Task: estimate the DFT (LDA) result for a two-dimensional structure of chromium thiophosphate (CrPS₄) [No. 12] (2 layers).
Answer: magnetization M 0.50 μ_B/atom

Q: What does DFT-PBE give for B2 Co1 Fe3(110) surface [No. 42] (3.6 Å film)?
A: The magnetization M is 1.33 μ_B/atom.

Task: estimate the DFT-r2SCAN result for B27 iron monoboride.
Answer: magnetization M 0.92 μ_B/atom
As measured, it has a saturation moment per atom of 0.56 μB (extrapolated to 0 K).

Task: estimate the vdW-DF-cx result for rhombohedral CrCl3 [R-3].
Answer: magnetization M 0.75 μ_B/atom
Experiment gives CrCl3 (R-3) a saturation moment per atom of 0.75 μB (rhombohedral low-temperature phase, in a saturating field, 2 K, magnetization).

Q: What does DFT-r2SCAN give for Fe6 Pt1 Si1 [No. 123]?
A: The magnetization M is 2.02 μ_B/atom.

Q: What does DFT-PBE give for a sheet of ZrVS4?
A: The magnetization M is 0.17 μ_B/atom.

Q: What does DFT-PBEsol give for Fe1 Ni3 [No. 139]?
A: The magnetization M is 1.12 μ_B/atom.
Measurements on Fe1 Ni3 (Cu3Au type, Pm-3m) find a saturation moment per atom of 1.2 μB (0 K, ordered state).

Q: What does DFT-PBEsol give for Co1 Pt1 [No. 10]?
A: The magnetization M is 1.08 μ_B/atom.
As measured, Co1 Pt1 (L1_0, P4/mmm) has a saturation moment per atom of 0.95 μB (sample only partially ordered, neutron diffraction).

Q: What does DFT-PBEsol give for Co5 Fe7 Ni1 Pt1 [No. 38]?
A: The magnetization M is 2.12 μ_B/atom.

Task: estimate the DFT-PBEsol result for the (100) surface of orthorhombic YMnO3 [Pnma] (5.6 Å film).
Answer: magnetization M 0.80 μ_B/atom

Q: What does rev-vdW-DF2 give for a two-dimensional structure of Cd1 Cl4 Mn1 [No. 10] (1 layer)?
A: The magnetization M is 0.83 μ_B/atom.

Q: What does DFT (LDA) give for Cr3 Fe4 S8 Ti1 [No. 164] (remark: not the ground state)?
A: The magnetization M is 1.18 μ_B/atom.

Task: estimate the DFT (LDA) result for L12 Pd₃Fe.
Answer: magnetization M 1.07 μ_B/atom
When it is measured, the saturation moment per atom is 1.1 μB (Cu3Au type, atomically ordered, low temperature).

Task: estimate the DFT-PBE result for As2 Cr1 Cs1 Te7 [No. 5] (remark: doubtful: the run may have ended in a false, metastable or unconverged electronic or spin state).
Answer: magnetization M 0.00 μ_B/atom

Task: estimate the WC result for the (001) surface of B20 MnSi [P213] (6.7 Å film).
Answer: magnetization M 0.86 μ_B/atom

Q: What does vdW-DF2 give for MnSiSb2 [P3m1]?
A: The magnetization M is 0.85 μ_B/atom.

Task: estimate the rev-vdW-DF2 result for CeTe3 [Cmcm] (remark: doubtful).
Answer: magnetization M 0.19 μ_B/atom

Q: What does DFT-PBEsol give for Fe2 Ni3(100) surface [No. 12] (10.8 Å film)?
A: The magnetization M is 1.51 μ_B/atom.

Q: What does DFT-r2SCAN give for Sr6MgCdIr2O12 [R32]?
A: The magnetization M is 0.09 μ_B/atom.

Task: estimate the AM05 result for As2 Cs1 Te7 V1(100) surface [No. 5] (15.9 Å film).
Answer: magnetization M 0.12 μ_B/atom

Task: estimate the DFT-PBE result for Ag2 Fe1 Ni3 O8 [No. 166] (remark: doubtful).
Answer: magnetization M 0.00 μ_B/atom

Task: estimate the DFT-PBE result for TiCrV2O8 [C2/m].
Answer: magnetization M 0.32 μ_B/atom

Task: estimate the DFT-PBE result for LiNbO3-type manganese metastannate (remark: not the ground state).
Answer: magnetization M 0.99 μ_B/atom

Task: estimate the DFT-r2SCAN result for Fe4 Ni1(110) surface [No. 87] (13.3 Å film).
Answer: magnetization M 2.43 μ_B/atom

Q: What does DFT-PBE give for Co3 Mo1(111) surface [No. 221] (6.1 Å film)?
A: The magnetization M is 0.35 μ_B/atom.

Task: estimate the DFT (LDA) result for a slab cut parallel to the (111) plane of cobalt (Co) (about 8 Å thick).
Answer: magnetization M 1.68 μ_B/atom

Task: estimate the DFT-r2SCAN result for Bi2FeRuO6 [R3].
Answer: magnetization M 0.48 μ_B/atom

Task: estimate the DFT-PBE result for Co2 Rh1(10-10) surface [No. 164] (9.0 Å film).
Answer: magnetization M 1.38 μ_B/atom

Q: What does DFT-PBE give for Ba1 Mn2 P2(101) surface [No. 139] (10.9 Å film)?
A: The magnetization M is 0.78 μ_B/atom.

Task: estimate the WC result for a (100) slab of diiron arsenide (Fe₂As) [No. 129] (3.6 Å film).
Answer: magnetization M 1.51 μ_B/atom

Q: What does DFT-PBE give for the (010) surface of CoNiCu [Imm2] (9.0 Å film)?
A: The magnetization M is 0.81 μ_B/atom.

Q: What does DFT-PBE give for Cl8 Li4 Mn1 Na2 [No. 139]?
A: The magnetization M is 0.33 μ_B/atom.